| Crystal | Symmetry | System | Functional | Remark | Result | lab value |
|---|---|---|---|---|---|---|
| AlZn2Cu4Sc | R-3m | - | r²SCAN | - | unscreened plasma energy of free electrons 5.94 eV; lowest plasmon 14.17 eV; plasmonic quality −ε1/ε2 at 633 nm 0.51; sunlight absorbed by an opaque piece 32 %; daylight through a 10 nm film 28 %; width of hyperbolic range 0.00 eV | - |
| RuMg2La | Pnma | Mössbauer hyperfine parameters of 99Ru | r²SCAN | - | isomer shift against Ru metal (Ru) -0.31 mm/s; quadrupole coupling (Ru) 1.12 mm/s; field gradient Vzz (Ru) 14.5 ×10²¹ V/m²; field gradient's asymmetry (Ru) 0.18 | - |
| C11H8Br2 | P21 | - | r²SCAN+rVV10 | - | volume 12 Å³/atom | volume = 12.37 Å³/atom (150 K, diffraction) |
| IrMn3Ta2 | R-3m | - | r²SCAN | With all its spins parallel, the crystal lies 63 meV per spin above this order in r2SCAN, which is far less than in the model. So its spins don't follow the model, and none of these values can be relied on | mean spins with what they induce (Mn) 2.63 μB | - |
| FeBiSr2O6 | P21/c | - | r²SCAN+U shifted to the HSE06 gap | - | refractive index at long wavelengths 2.29; electronic permittivity 5.26; refractive index at 589 nm 2.52; birefringence at long wavelengths 0.052; birefringence at 589 nm 0.112; onset of direct absorption at 1 per μm 2.46 eV | - |
| GaAl5 | Cmmm | - | r²SCAN | - | electrons per atom (filled shells, Ga 4s) 1.1; band centre from the Fermi level (filled shells, Ga 4s) -5.94 eV; electrons per atom (filled shells, Ga 4p) 2.1; band centre from the Fermi level (filled shells, Ga 4p) -4.42 eV; electrons per atom (filled shells, Al 3p) 2.0; band centre from the Fermi level (filled shells, Al 3p) -4.66 eV | - |
| Ca2MnTaO6 | P-1 | - | r²SCAN+U | - | energy above hull 0.0 meV/atom; density 5.84 g/cm³; formation energy with spin-orbit coupling -3.092 eV/atom | CaMn0.5Ta0.5O3 (alloy, orthorhombic perovskite, Pnma): density = 5.811 g/cm³ (X-ray density) |
| C18H14N2O3 | P-1 | - | r²SCAN | - | r2SCAN gap without the coupling 2.68 eV | - |